- BaSnGeSbAs in Pmm2, no. 25: DFT-HSE06 theoretical band gap 0.19 eV
- NaGaAlSnAs₃ in R3m, no. 160: DFT-r2SCAN density 4.24 g/cm³, cohesive energy 3.22 eV/atom
- CoWTe₄ in P6₃/mmc, no. 194: r2SCAN+rVV10 magnetic moment 0.00 μB per atom
- L12 Fe₃Pt in Pm3̄m, no. 221: DFT-r2SCAN formation energy -0.15 eV per atom
- Ba₃GeO in P6₃/m, no. 176: HSEsol theoretical band gap 1.04 eV; vs expt.: Ba3GeO (orthorhombic inverse perovskite, Pnma): band gap 0.58 eV (ceramic, 300 K, diffuse reflectance)
- Np₂Fe₃Co in P6₃/mmc, no. 194: r2SCAN, for the best-conducting or the mean polarisation (remark: above a zero of ε1 at 0.59 eV that is too damped to count) energy of the lowest plasmon for the best-conducting or the mean polarisation 14.88 eV
- Sc₃Mg₇N₂ in R3̄m, no. 166, pair: Mg Sc: PET-MAD scaled to r2SCAN, in a cluster expansion on structures that the potential relaxed and DFT didn't (remark: or higher, for two elements that lie mostly apart) disordering temperature by a learned potential's cluster expansion, scaled to DFT 4000 K, temperature of full disorder by a learned potential's cluster expansion, scaled to DFT 4000 K
- GaGe₄As in P3m1, no. 156: DFT-r2SCAN density 5.26 g/cm³, energy above competing phases 29 meV/atom, cohesive energy 3.66 eV/atom